First-principles data

Formula, Symmetry, Case, Functional, Remark, Calculated band gap [eV], experiment
tin(II) sulfide (SnS), "Pnma, orthorhombic", "(010) facet, film thickness 8.0 Å", PBE0@PBE, -, 2.31, "bulk SnS (orthorhombic (GeS-type, Pnma)): band gap = 1.09 eV (single crystal, 300 K, optical absorption)"
ordered CuBr0.25Cl0.75, "P-43m, cubic", -, HSEsol, -, 2.27, -
HfTaSe4, "P2/m, monoclinic", -, r²SCAN+D3(BJ)-ATM, -, 0.00, -
Bi4Te5S, -, sheet, HSE, -, 1.44, -
ordered In0.5Ga0.5P(11-20) slab, "P3m1, trigonal", film thickness 8.0 Å, r²SCAN+D3(BJ), -, 1.95, "bulk In0.5Ga0.5P (alloy, F-43m): band gap = 1.98 eV"
Rb2HgO2, "Fmmm, orthorhombic", -, HSE06@PBE, -, 3.69, -
FePTe3, "C2/m, monoclinic", "sheet, 1L", RPBE, -, 0.00, -
LiInTaNbN4, F222, -, WC, -, 0.00, -
ordered Zr0.5Ti0.5O2, "I-4m2, tetragonal", -, HSE, -, 3.67, "Zr0.5Ti0.5O2 (alloy, Pbcn): band gap = 3.65 eV (diffuse reflectance at room temperature)"
ordered Ge0.5Si0.5O2(110) slab, "C2221, orthorhombic", film thickness 15.2 Å, HSE06@PBE, -, 6.01, -
CrB-type calcium monosilicide(100) slab, -, film thickness 6.7 Å, r²SCAN, -, 0.00, -
scheelite-type calcium tungsten oxide(001) slab, -, film thickness 8.6 Å, HSE06@PBE, -, 5.81, -
Nb2Cr2CN, P4mm, "(110) surface, 4.3 Å film", DFT-LDA, doubtful, 0.00, -
WCrO6, "P4/mmm, tetragonal", -, r²SCAN, doubtful, 0.00, -
AgCuS, Pnma, "(010) surface, 4.0 Å film", GGA-PBEsol, -, 2.34, "bulk AgCuS (room-temperature orthorhombic (beta), Cmc21): band gap = 1.25 eV (powder, 300 K, diffuse reflectance)"
ordered Sr0.5Ca0.5O(11-20) slab, "P-6m2, hexagonal", film thickness 6.8 Å, GGA-PBE, -, 1.11, -